Calculated properties

- TiNiAl (space group Amm2, #38): SCAN net spin moment 0.29 μ_B/atom
- PtMn (space group P4/mmm, #123): DFT (PBEsol) (remark: not the ground state) volume per atom 14.4 Å³ per atom; vs experiment: volume 14.66 Å³/atom (diffraction)
- ordered Hf0.5Zr0.5O2 (space group Cmmm, #65): r2SCAN meta-GGA (remark: doubtful: it includes the strain energy of another functional's geometry) E_f -3.73 eV per atom
- 3C-SiC (space group F-43m, #216): PET-OMAD-S+D3(BJ) (machine-learned potential) energy relative to the P3m1 phase -2.42 meV/atom
- In2GaAlP4 (space group Cm): DFT (PBE) volume per atom 23.5 Å³ per atom
- pyrochlore Lu2Ti2O7 (space group Fd-3m), -3% biaxial strain in the (001) plane: HSE06 hybrid DFT theoretical energy gap 3.89 eV
- Co2ZrSi6 (space group P-3m1, #164), -1% equibiaxial strain in (11-20): DFT (PBE) volume per atom 14.6 Å³ per atom
- cubic Mn3Ga (space group Fm-3m, #225), +1% equibiaxial strain in (001): DFT (PBEsol) (remark: not the ground state) theoretical energy gap 0.00 eV; vs experiment: unstrained Mn3Ga (tetragonal DO22, I4/mmm): band gap 0 eV (a metal, no gap)
- BaCu2As2 (space group I4/mmm, #139): DFT (PBE) mass per unit volume 6.545 g cm⁻³, average nearest-neighbor distance 2.676 Å, unit cell dimension a 4.271 Å, c lattice constant 11.52 Å, avg. NN distance at the Cu site (4 neighbors) 2.491 Å; vs experiment: a = 4.445, c = 10.073 Å (ThCr2Si2 type, single crystal, 300 K, single-crystal X-ray diffraction)
- MgSnTa2O8 (space group Amm2), -1% biaxial strain in the (010) plane: r2SCAN meta-GGA theoretical lowest direct bandgap 2.666 eV
- Ru5Ni3 (space group Pmm2, #25), -3.6% equibiaxial strain in (001): AM05 theoretical energy gap 0.00 eV
- ordered In0.75Al0.25Sb (space group Pmm2, #25): PET-OMAD-S+D3(BJ) (machine-learned potential) ΘD (elastic) 206.4 K